Simulation summary

| crystal | symmetry | case | theory | remark | result | lab value |
|---|---|---|---|---|---|---|
| zinc-blende GaP | F-43m | on the r2SCAN structure | G0W0 and the Wannier-Mott model, for the lowest exciton, which may be dark or indirect | estimated for the indirect exciton, with the direct one at 2.88 eV, and with the binding by the Wannier–Mott model | computed Eg^opt 2.41 eV | band gap 2.26 eV (300 K) |
| CaTe2O5 | #14 | - | LDA | - | high-frequency dielectric constant 4.12 | - |
| La4InSbS9 | P41212 | - | HSE06+D3 | - | formation enthalpy -1.89 eV/atom | - |
| B2 LuIr | Pm-3m | - | RPBE | - | Ir spin moment 0.00 Bohr magnetons | - |
| gamma-Ni2SiO4 | - | - | HSE06+D3 | D3 may have made this false | effective isotropic shear modulus μ 112 GPa; isotropic Young's modulus 290 GPa; aggregate Poisson's ratio 0.302; elastic modulus C11 396 GPa; elastic modulus C12 168 GPa; elastic modulus C13 168 GPa | shear modulus 106 GPa (spinel, single crystal, 298 K), C11 366 GPa (single crystal, 293 K, Brillouin spectroscopy), C12 155 GPa (single crystal, 293 K, Brillouin spectroscopy); Ni2SiO4 (olivine, Pnma): Poisson's ratio 0.29 (single crystal, 298 K, Hill average of single-crystal constants, Brillouin scattering) |
| chalcopyrite CuAlS2 | I-42d | - | optB88-vdW | - | elastic modulus C33 114 GPa; elastic modulus C44 48.1 GPa; elastic modulus C66 47.4 GPa | - |
| gahnite (ZnAl2O4) | - | - | RPBE | the highest of several | LO phonon frequency at Γ 773 1/cm | - |
| cubic UO2 | - | - | HSE06, corrected for spin-orbit coupling | - | formation enthalpy -3.79 eV/atom | formation enthalpy -259.8 kcal/mol (298 K) |
| 3C-Ag | - | - | optB86b-vdW | - | longitudinal sound speed 3.78 km s⁻¹; transverse sound velocity vt 1.74 km s⁻¹; Debye temperature (ΘD) 222 K | longitudinal speed of sound 3.6 km/s (approximate), transverse speed of sound 1.6 km/s (isotropic), Debye temperature 226 K (from elastic constants, T to 0 K) |
| Ba3Tb2P4S16 | Pbcn | on the r2SCAN structure | TASK | 4f levels left out | computed band gap Eg 3.37 eV | - |
| Ba3NiTa2O9 | #164 | - | r2SCANh | - | Ni spin moment 1.74 Bohr magnetons | - |
| demicheleite-(Cl) (BiSCl) | - | lattice parameters and atomic positions from r2SCAN+rVV10 | DD-r2SCANH with spin-orbit coupling | - | computed direct band gap 2.30 eV | band gap 1.89 eV (experimental value quoted from Springer Materials) |
| pyrite-type OsS2 | #205 | - | r2SCAN | - | E_coh 5.13 eV/atom | cohesive energy 5.19 eV per atom |
| T′-Nd2CuO4 | #139 | - | revPBE | without LO-TO splitting | highest phonon wavenumber at q = 0 (without LO–TO splitting) 481 1/cm | highest zone-centre phonon 510 cm⁻¹ (single crystal, 300 K, infrared reflectance) |
| δ-TaN | Fm-3m | - | PBEsol | - | formation enthalpy -1.04 eV/atom | TaN (B35 type, P6/mmm): formation enthalpy -59 kcal/mol (298 K) |
| mullite-type PbAlO(BO3) | - | - | HSE06, corrected for spin-orbit coupling | - | computed direct band gap 4.06 eV | - |